Computed values

crystal & symmetry & theory & remark & net moment [μB/atom] & expt. \\
\hline
Zr3GaC & Cmcm & DFT-r2SCAN & - & 0.00 & - \\
strontium nickel tungstate & #87 & DFT-r2SCAN & - & 0.00 & - \\
TiCuKSe$_{3}$ & #11 & DFT-r2SCAN & - & 0.00 & - \\
Pt$_{5}$Pd$_{4}$ & #139 & r2SCAN+rVV10 & the magnetic order is undecided & 0.24 & - \\
zircon gadolinium vanadate & - & DFT-r2SCAN & - & 0.00 & - \\
Zr$_{3}$BN & #63 & DFT-r2SCAN & - & 0.00 & - \\
ZnPdHo & #189 & DFT-r2SCAN & 4f moments left out & 0.00 & - \\
Ca$_{2}$K$_{2}$Si$_{2}$O$_{7}$ & #194 & DFT-r2SCAN & - & 0.00 & - \\
Sc$_{5}$SbSe$_{4}$ & #71 & r2SCAN+rVV10 & - & 0.00 & - \\
Pt$_{3}$Co & #221 & DFT-r2SCAN & the magnetic order is undecided & 0.00 & saturation moment per atom = 0.61 μB \\
cubic SFMO & - & DFT-r2SCAN & - & 0.40 & Sr2FeMoO6 (double perovskite, I4/m): saturation moment per atom = 0.35 μB (bulk, reduced by Fe/Mo anti-site disorder) \\
Sr$_{2}$As & #139 & r2SCAN+rVV10 & - & 0.00 & - \\
NaY2Te3 & Immm & r2SCAN+rVV10 & - & 0.00 & - \\
In$_{2}$Mg$_{3}$S$_{6}$ & #146 & r2SCAN+rVV10 & - & 0.00 & - \\
Zn$_{4}$CdS$_{5}$ & #156 & DFT-r2SCAN & - & 0.00 & - \\
SnZnRb$_{2}$Te$_{4}$ & #121 & r2SCAN+rVV10 & - & 0.00 & - \\